Computed values

We ran r2SCAN meta-GGA on ZrV (#221) and found that its shear modulus is 51 GPa and its Young's modulus E is 131 GPa.
When the (14$\bar{5}$0) face of Cs$_{2}$RbTaO$_{4}$ (#148) is calculated with r2SCAN meta-GGA, the surface energy is 0.22 J/m^2.
We ran Boltzmann equation in PET-OMAD, on a structure that the potential relaxed and DFT didn't on HfS2 (P-3m1) (temperature: 300) and found that its MLIP-BTE fraction of phonon thermal conductivity arising from intermode tunneling at room temperature is 0.63 %, its 4ph share of the total scattering rate of heat-carrying phonons at room temperature (phonon BTE with an ML potential) is 8.8 %, its phonon mean free path at which the normalized cumulative κ$_{L}$ reaches 0.5 (BTE with an MLFF, T = 300 K) is 71.2 nm, its lattice thermal conductivity κ$_{a}$ at room temperature (Boltzmann transport, ML potential) is 15.35 W m⁻¹ K⁻¹, its κ$_{L}$ along b at room temperature (BTE, MLIP) is 15.35 W m⁻¹ K⁻¹ and its κ$_{ph}$ ∥ c (300 K, BTE, ML potential) is 1.18 W m⁻¹ K⁻¹.
We ran r2SCAN meta-GGA on CaLaO2 (Fd-3m) and found that its mass density is 5.67 g/cc, its energy above the convex hull of competing phases is 89 meV per atom, its cohesive energy is 5.98 eV per atom and its total DOS at the Fermi energy is 0.29 per eV per atom.
When NbS$_{3}$ (#11) is calculated with vdW-DF-cx, the average volume per atom is 17.7 Å³ per atom.
We ran HSE06 hybrid DFT on Rb$_{3}$Mo$_{2}$N$_{5}$ (#167) and found that its net magnetic moment μ is 0.00 μB per atom.
We ran r2SCAN+U on Mg$_{4}$NiO$_{5}$ (#166) (temperature: 300) (remark: without scattering by spins) and found that its phonon thermal conductivity κ$_{ph}$ in the direction where it is highest, from the Boltzmann equation with r2SCAN+U at room temperature is 24.83 W m⁻¹ K⁻¹, its average κ$_{L}$ at room temperature without isotope scattering (r2SCAN+U, phonon BTE) is 22.95 W m⁻¹ K⁻¹, its a-axis lattice thermal conductivity κ$_{lat}$ at room temperature (r2SCAN+U, phonon BTE) is 24.83 W m⁻¹ K⁻¹, its b-axis κ$_{L}$ at room temperature from the phonon BTE with r2SCAN+U is 24.83 W m⁻¹ K⁻¹ and its r²SCAN+U Boltzmann transport lattice thermal conductivity κ$_{lat}$ along [001] at room temperature is 13.50 W m⁻¹ K⁻¹.
We ran r2SCAN+rVV10 on Ag$_{5}$Cd$_{4}$Ga$_{9}$Te$_{20}$ (#146) and found that its net magnetic moment μ is 0.00 μB per atom.
When CuPd$_{4}$O$_{5}$ (#66) (temperature: 300) is calculated with Boltzmann equation in PET-MAD, on a structure that the potential relaxed and DFT didn't, the MLIP-BTE fraction of phonon thermal conductivity arising from intermode tunneling at room temperature is 1.35 %, the 4ph share of the total scattering rate of heat-carrying phonons at room temperature (phonon BTE with an ML potential) is 8.7 %, the phonon mean free path at which the normalized cumulative κ$_{L}$ reaches 0.5 (BTE with an MLFF, T = 300 K) is 108.8 nm, the lattice thermal conductivity κ$_{a}$ at room temperature (Boltzmann transport, ML potential) is 40.05 W m⁻¹ K⁻¹, the κ$_{L}$ along b at room temperature (BTE, MLIP) is 28.89 W m⁻¹ K⁻¹ and the κ$_{ph}$ ∥ c (300 K, BTE, ML potential) is 38.57 W m⁻¹ K⁻¹.
When Cu$_{3}$Au$_{3}$Ta$_{2}$Te$_{8}$ (#160) is calculated with r2SCAN meta-GGA, the mass density is 7.83 g/cc, the energy above the convex hull of competing phases is 8 meV per atom and the cohesive energy is 3.79 eV per atom.
When GaSe (#58) is calculated with r2SCAN+rVV10, the bulk modulus B is 26 GPa. Experiment gives GaSe (P-6m2) a bulk modulus of 28.6 GPa (the Reuss average, which is a lower bound, from measured elastic constants).
We ran r2SCAN meta-GGA on the (001) surface of tetragonal K1 Sb2 Zn2 (I4/mmm, #139) and found that its workfunction is 1.80 eV.